Calculated properties

According to HSE06@PBE, ordered In0.75Ga0.25Se [P3m1, No. 156] (under biaxial strain of +0.5% in the (0001) plane) has a calculated lowest direct band-gap energy E_dir of 0.812 eV.

At the HSE06@PBE level, ordered Sn0.5Si0.5O2 [C2, No. 5] (under biaxial strain of +1.5% in the (100) plane) shows a calculated lowest direct band-gap energy E_dir of 4.625 eV.

At the PBEsol0 level, Mg2ZnSSe2 [I-4m2, No. 119] shows a calculated lowest direct band-gap energy E_dir of 3.613 eV.

At the HSEsol level, rutile GeO2 [P42/mnm] shows a calculated lowest direct band-gap energy E_dir of 3.843 eV. In experiments on GeO2 (P42/mnm), the band gap is 4.68 eV (rutile, 10 K, optical absorption).

At the DFT (PBEsol) level, SnSi2O6 [C2, No. 5] (uniaxial strain ∥ [100]: -3%) shows a calculated lowest direct band-gap energy E_dir of 3.522 eV.

According to GW (G0W0@PBE), PbSrHf2O6 [P4/mmm] (at 12 GPa) has a calculated lowest direct band-gap energy E_dir of 4.355 eV.

At the DFT (PBEsol) level, NaAsSe2 [R-3m] (on the lattice of AgAsSe2) shows a calculated lowest direct band-gap energy E_dir of 1.125 eV. In the lab, NaAsSe2 (Pc) shows an optical gap of 1.87 eV (roughly, from a Tauc plot that assumes a direct gap, at room temperature, by diffuse reflectance, on a powder).

At the HSE06@PBE level, Cs2HF [R-3m] (+2.4% uniaxial strain along [0001], other dimensions held) shows a calculated lowest direct band-gap energy E_dir of 4.389 eV.

At the GW (G0W0@PBE) level, CdI2-type tin(IV) selenide shows a calculated lowest direct band-gap energy E_dir of 1.391 eV. As measured, it has a smallest direct gap of 1.62 eV (optical measurement).

According to optB88-vdW, HfPtS4 [P2/m, No. 10] has a calculated lowest direct band-gap energy E_dir of 0.907 eV.

At the vdW-DF-cx level, GaAlAs2 [Cm] shows a calculated lowest direct band-gap energy E_dir of 0.913 eV.

According to HSE06 hybrid DFT, BaFe2TiO6 [R3] (on the lattice of BaFe2HfO6) has a calculated lowest direct band-gap energy E_dir of 3.143 eV and a largest single-site spin moment (m_max) of 4.122 Bohr magnetons.

According to DFT (PBEsol), PbSiO3 (lead metasilicate) [Pm-3m, No. 221] (sheared by +2.25% between the [001] and [110] axes) has a calculated lowest direct band-gap energy E_dir of 3.034 eV.

At the DFT (PBEsol) level, GeSi13 [R3m, No. 160] (+3.6% (0001) biaxial strain, out-of-plane dimension fixed) shows a calculated lowest direct band-gap energy E_dir of 0.649 eV.

At the GW (G0W0@PBE) level, HfTiO4 [P-4m2] shows a calculated lowest direct band-gap energy E_dir of 3.953 eV.

At the PBE+D3(BJ) level, Cu2WS2Se2 [Fmm2] shows a calculated lowest direct band-gap energy E_dir of 1.353 eV.

At the r2SCAN meta-GGA level, SbTiNbO6 [P-1, No. 2] shows a calculated lowest direct band-gap energy E_dir of 2.567 eV.

According to WC, In2Al4PAs5 [Cm, No. 8] (in the Ga2Al4PAs5 lattice) has a calculated lowest direct band-gap energy E_dir of 1.375 eV.

According to DFT (PBEsol), YGaAl6N8 [Pm, No. 6] has a calculated lowest direct band-gap energy E_dir of 3.262 eV.

According to DFT (PBEsol), ordered Sc0.25Al0.75N [Pm-3m, No. 221] has a calculated lowest direct band-gap energy E_dir of 1.938 eV.

At the GFN1-xTB (tight binding) level, titania(B) (under biaxial strain of +2.4% in the (010) plane) shows a calculated lowest direct band-gap energy E_dir of 2.173 eV. In the lab, unstrained TiO2 (anatase, I41/amd) shows a smallest direct gap of 3.5 eV.

According to HSE06 hybrid DFT, WZ indium(III) arsenide (under biaxial strain of -1% in the (0001) plane) has a calculated lowest direct band-gap energy E_dir of 0.273 eV. Experiment gives InAs (wurtzite, P63mc) a band gap of 0.44 eV (nanostructure, 300 K, polarized photocurrent spectroscopy).

At the HSE06@PBE level, TaNbO5 [P2/m, No. 10] shows a calculated lowest direct band-gap energy E_dir of 3.825 eV.

According to HSE06@PBE, Cs2PbSnBr6 [P4/mmm, No. 123] has a calculated lowest direct band-gap energy E_dir of 1.672 eV.

According to HSE06@PBE, ZrSiC2 [P3m1, No. 156] has a calculated lowest direct band-gap energy E_dir of 1.917 eV.

According to GW (G0W0@PBE), HfSnO4 [Cmmm, No. 65] (uniaxial strain ∥ [100]: +3%) has a calculated lowest direct band-gap energy E_dir of 3.453 eV.

At the GW (G0W0@PBE) level, Ga3PAs2 [Cc] shows a calculated lowest direct band-gap energy E_dir of 1.714 eV.

At the PBE0@PBE level, Ag3AsO3 [R3c] (+2% biaxial strain in the (0001) plane) shows a calculated lowest direct band-gap energy E_dir of 3.904 eV.

At the PBE0 level, stannite CZGS (external pressure of 4 GPa) shows a calculated lowest direct band-gap energy E_dir of 2.569 eV. Measurements on Cu2ZnGeS4 (stannite, I-42m) at ambient pressure find a band gap of 2.25 eV (300 K, direct).

According to GW (G0W0@PBE), AlBN2 [Cm, No. 8] (under biaxial strain of -0.8% in the (100) plane) has a calculated lowest direct band-gap energy E_dir of 5.039 eV.

According to r2SCAN meta-GGA, LaLuSc2O6 [R32] has a calculated lowest direct band-gap energy E_dir of 4.454 eV.

At the HSE06@PBE level, thortveitite-type yttrium pyrosilicate shows a calculated lowest direct band-gap energy E_dir of 6.687 eV.